compound & space group & case & method & result & experiment \\
\hline
ordered Si0.5Ge2.5C & P-42m & point defect In_Ge (next to 4 Ge), 1/20 substitution & DFT-PBE & a 5.101 Å; lattice constant c 5.370 Å; mean distance between the dopant and its 4 nearest neighbours 2.525 Å; lattice volume change on a per-atom basis 1.317 % & - \\
GeO2 & C2221 & - & DFT-PBEsol & a 5.034 Å; b-axis length 9.020 Å; lattice constant c 8.647 Å; mass per unit volume 3.540 g/cm³; average nearest-neighbor distance 1.741 Å; min. internuclear distance 1.729 Å & GeO2 (α): density 6.239 g/cm³ \\
zirconium ruthenium tungsten silicide Zr3RuW2Si3 & Amm2 & - & DFT-PBE & a 3.479 Å; b-axis length 12.22 Å; lattice constant c 7.007 Å; mass per unit volume 9.215 g/cm³; average nearest-neighbor distance 2.608 Å; min. internuclear distance 2.456 Å & - \\
half-Heusler SnPdZr & - & - & DFT-PBE & a 6.391 Å; mass per unit volume 8.050 g/cm³; average nearest-neighbor distance 2.767 Å; Pd–neighbour distance averaged over the 8 closest atoms 2.767 Å & a = 6.321 Å (diffraction), density 8.32 g/cm³ (AgAsMg type, powder, X-ray density) \\
ordered W0.5Mo0.5N & P63/mmc & point defect Ti_W, 1/8 substitution & DFT-PBEsol & a 2.831 Å; lattice constant c 11.35 Å; mean distance between the dopant and its 6 nearest neighbours 2.123 Å; lattice volume change on a per-atom basis -0.607 % & - \\
ScVAs2Br2 & Pm & - & PBE+D3(BJ) & a 6.099 Å; b-axis length 3.552 Å; lattice constant c 6.312 Å; mass per unit volume 4.926 g/cm³; average nearest-neighbor distance 2.507 Å; angle between the a and c axes of the conventional cell 90.58 degrees & - \\
Zn3SSe2 & P63mc & point defect I_Se (site 1 of 2), I doping level: 25% & DFT-PBE & a 4.007 Å; lattice constant c 20.89 Å; mean distance between the dopant and its 4 nearest neighbours 2.910 Å; lattice volume change on a per-atom basis 7.760 % & - \\
HfZrSe4 & R-3m & - & DFT (r2SCAN) & a 4.992 Å; lattice constant c 18.58 Å & - \\
titanium tin sulfide TiSnS4 & P-3m1 & point defect Br_S (next to 3 Ti), -1.2% biaxial strain in the (0001) plane, 1/16 doping & PBE+D3(BJ) & a 3.488 Å; lattice constant c 11.59 Å; mean distance between the dopant and its 3 nearest neighbours 2.668 Å; lattice volume change on a per-atom basis 1.315 % & - \\
barium zirconium silver antimonide BaZrAg2Sb4 & P4mm & - & DFT (LDA) & a 4.249 Å; lattice constant c 10.97 Å & - \\
Cu3Au-type ZnPt3 & - & point defect Pd_Pt, 1/24 substitution & DFT-PBEsol & a 3.874 Å; mean distance between the dopant and its 12 nearest neighbours 2.736 Å; lattice volume change on a per-atom basis -0.094 % & - \\
Pt-Ni-Al compound PtNi3Al4 & Cmmm & - & DFT-PBEsol & a 5.823 Å; b-axis length 11.57 Å; lattice constant c 2.945 Å; mass per unit volume 8.021 g/cm³; average nearest-neighbor distance 2.504 Å; min. internuclear distance 2.485 Å & - \\
Ti2MnCo & Fm-3m & V substituting for Ti, 1 in 16 & DFT-PBEsol & a 5.842 Å; mean distance between the dopant and its 8 nearest neighbours 2.498 Å; lattice volume change on a per-atom basis -0.540 % & - \\
kyanite (Al2SiO5) & - & point defect Mg_Al (site 2 of 4), 1/8 substitution & DFT (r2SCAN) & a 5.618 Å; b-axis length 7.156 Å; lattice constant c 7.899 Å; mean distance between the dopant and its 6 nearest neighbours 2.025 Å; lattice volume change on a per-atom basis 1.831 % & - \\
ordered Mg0.5Zn0.5O & P3m1 & ε_biaxial = -4.5%, strain plane (0001) & DFT-PBEsol & a 3.120 Å; lattice constant c 5.362 Å & - \\
ordered Cs0.5Na1.5O & C2/m & - & DFT-PBEsol & a 13.47 Å; b-axis length 3.809 Å; lattice constant c 9.080 Å; mass per unit volume 3.357 g/cm³; average nearest-neighbor distance 2.366 Å; angle between the a and c axes of the conventional cell 96.64 degrees & - \\
rhombohedral Ca3SiO5 & - & point defect Cu_Ca (site 3 of 3), 1/9 substitution & DFT-PBE & a 7.151 Å; lattice constant c 25.04 Å; mean distance between the dopant and its 6 nearest neighbours 2.319 Å; lattice volume change on a per-atom basis -1.628 % & - \\
SrHfBi6 & P4/mmm & - & DFT-PBEsol & a 5.157 Å; lattice constant c 8.790 Å; mass per unit volume 10.79 g/cm³; average nearest-neighbor distance 3.324 Å; Bi–neighbour distance averaged over the 8 closest atoms 3.392 Å & - \\
ordered Sn0.6Si0.4 & Cm & - & DFT (r2SCAN) & a 14.27 Å; b-axis length 4.329 Å; lattice constant c 10.57 Å & - \\
fcc Ti & - & point defect Hf_Ti, 1/27 substitution & DFT-PBEsol & a 4.072 Å; mean distance between the dopant and its 12 nearest neighbours 2.913 Å; lattice volume change on a per-atom basis 1.114 % & - \\
Ag-Cu-In compound Ag3Cu3In2 & Pmm2 & point defect Mg_In (next to 4 Ag, 2 Cu and 6 In), Mg doping level: 12.5% & DFT-PBEsol & a 2.891 Å; b-axis length 8.741 Å; lattice constant c 5.134 Å; mean distance between the dopant and its 12 nearest neighbours 2.887 Å; lattice volume change on a per-atom basis -1.923 % & - \\
2H-MoSSe & P63mc & Br substituting for S, 1 in 8 & r2SCAN+D3(BJ) & a 3.245 Å; lattice constant c 12.73 Å; mean distance between the dopant and its 3 nearest neighbours 2.632 Å; lattice volume change on a per-atom basis 1.312 % & - \\
tantalum niobium oxide TaNbO5 & Pmm2 & - & DFT-PBE & a 3.849 Å; b-axis length 7.392 Å; lattice constant c 6.246 Å & - \\
Mg-Pt-Ag compound Mg2PtAg & P4/mmm & - & DFT-PBEsol & a 3.057 Å; lattice constant c 7.080 Å & - \\